{"compound": "orthorhombic ordered In0.5Al0.5Sb", "space_group": "Pmm2, no. 25", "method": "PBE", "atomic volume [Å3/atom]": 26.0}
{"compound": "cubic Sb", "space_group": "Pm-3m, no. 221", "method": "PBE", "lattice parameter along the a axis [angstrom]": 3.112, "calculated density [g cm⁻³]": 6.711, "average nearest-neighbour interatomic distance [angstrom]": 3.112, "d_min(Sb–any atom) [angstrom]": 3.112, "measured": "a = 3.16 Å (diffraction); Sb (antimony, A7 (arsenic type), R-3m): density 6.7 g/cm³"}